Computed values

When the (11-20) facet of CoPtCu4 (P-3m1) (7.8 Å slab) is calculated with GGA-PBEsol, the E_vac − EF is 4.7 eV.
When the (101) facet of Ta4NiP (P4/mcc) (5.7 Å slab) is calculated with HSE, the E_vac − EF is 4.1 eV.
We ran GGA-PBEsol on the (10-10) facet of IrPd2Te6 (P-31m) (6.2 Å slab) and found that its E_vac − EF is 4.9 eV.
We ran r²SCAN on a (110) film of TiCoNiCu (about 8 Å thick, with Mo for the outermost Cu) (remark: doubtful: the cells may be in different spin or electronic states, so their differences needn't come from the stated change) and found that its E_vac − EF is 4.3 eV.
When the (001) surface of LaPd4Sn2 (P42/mnm) (4.2 Å film) is calculated with HSE, the E_vac − EF is 4.0 eV.
We ran r²SCAN on a (110) film of HfIrSn (about 9 Å thick, with Co for the outermost Ir) and found that its E_vac − EF is 3.8 eV.
We ran vdW-DF-cx on the (001) surface of NbSi (P213) (10.0 Å film) and found that its E_vac − EF is 4.2 eV.
When the (10-10) facet of Y2Pt4InAl (P-3m1) (7.7 Å slab) is calculated with HSE, the E_vac − EF is 3.8 eV.
We ran HSE on the (010) facet of YAu6Al (C2/m) (8.6 Å slab) and found that its E_vac − EF is 4.6 eV.
When the (100) facet of AgCu (P4/nmm) (8.5 Å slab) is calculated with r2SCAN+D3(BJ), the E_vac − EF is 4.3 eV.
When the As_S defect (next to 2 Mn and 1 Ta) in a sheet of TaMn2S6 (1/18 substitution) is calculated with BEEF-vdW (remark: doubtful: the result may have an error that comes from the set-up or the analysis), the E_vac − EF is 5.7 eV.
As measured, ZrSe2 (P-3m1) has a work function of 5.22 eV (single crystal, (001) face, photoemission). When an isolated sheet of zirconium(IV) selenide (P-6m2) (number of layers: 5) is calculated with DFT-LDA (remark: doubtful), the E_vac − EF is 5.9 eV.
When the (100) surface of Zr2PtSi2 (Immm) (5.7 Å film) is calculated with r²SCAN, the E_vac − EF is 4.1 eV.
We ran r2SCAN+rVV10 on the (11-20) facet of Sc4IrCoNi2 (R-3m) (6.6 Å slab) and found that its E_vac − EF is 3.9 eV.
We ran r²SCAN on the (110) facet of WRu2Al (Fm-3m) (10.7 Å slab) and found that its E_vac − EF is 4.8 eV.
When the (110) facet of CuSnSb2 (I-42d) (6.5 Å slab) is calculated with GGA-PBEsol, the E_vac − EF is 4.7 eV.
When a thin (11-20)-oriented layer of LaAuGe (about 9 Å thick, orientation given in the ordered crystal's axes, with copper in place of the outermost gold) is calculated with r²SCAN, the E_vac − EF is 3.4 eV.
We ran optPBE-vdW on the (110) facet of Sc3RuPt2 (P4/mmm) (4.6 Å slab) and found that its E_vac − EF is 3.9 eV.
We ran BLYP on a thin (110)-oriented layer of LaZrPd2 (thickness ≈ 7 Å, indices referred to the ordered cell) and found that its E_vac − EF is 2.1 eV.
When the (100) surface of MnPdP (P4/nmm) (7.3 Å film) is calculated with r²SCAN, the E_vac − EF is 4.5 eV.
When the (11-20) facet of Pt2NiSi4 (R-3m) (3.8 Å slab) is calculated with r²SCAN, the E_vac − EF is 5.0 eV.
We ran HSE on the (100) facet of Y3Pt (Pnma) (7.0 Å slab) (remark: doubtful) and found that its E_vac − EF is 2.4 eV.
We ran HSE on the (11-20) facet of Cu3Al (P3m1) (4.0 Å slab) and found that its E_vac − EF is 4.5 eV.
When an isolated sheet of NbSn2PtS8 (P2/m) (1L) is calculated with r2SCAN+D3(BJ) (remark: doubtful), the E_vac − EF is 5.7 eV.
We ran r²SCAN on an isolated sheet of SnMoSe4 (Cm) (number of layers: 4) and found that its E_vac − EF is 5.6 eV.
When the (110) surface of W4Cr5 (I4/mmm) (12.6 Å film) is calculated with r²SCAN, the E_vac − EF is 4.9 eV.
When the (110) facet of LiScPdSn (F-43m) (6.8 Å slab) is calculated with r2SCAN+D3(BJ), the E_vac − EF is 2.9 eV.
We ran r2SCAN+rVV10 on the (010) facet of Mg5Sn2 (Ibam) (14.1 Å slab) and found that its E_vac − EF is 3.8 eV.
We ran r2SCAN+D3(BJ) on an isolated sheet of HfVS2Se2 (Cm) (number of layers: 2) (remark: doubtful) and found that its E_vac − EF is 6.0 eV.
We ran HSE on the (010) facet of Ca3PdCu (P21/m) (8.3 Å slab) and found that its E_vac − EF is 3.0 eV.
When the (110) facet of MgAu7Al2 (I4/mmm) (4.3 Å slab) is calculated with HSE, the E_vac − EF is 4.5 eV.
We ran r2SCAN+SOC on the (10-10) facet of Y6GaAs2 (P-62m) (20.3 Å slab) and found that its E_vac − EF is 3.0 eV.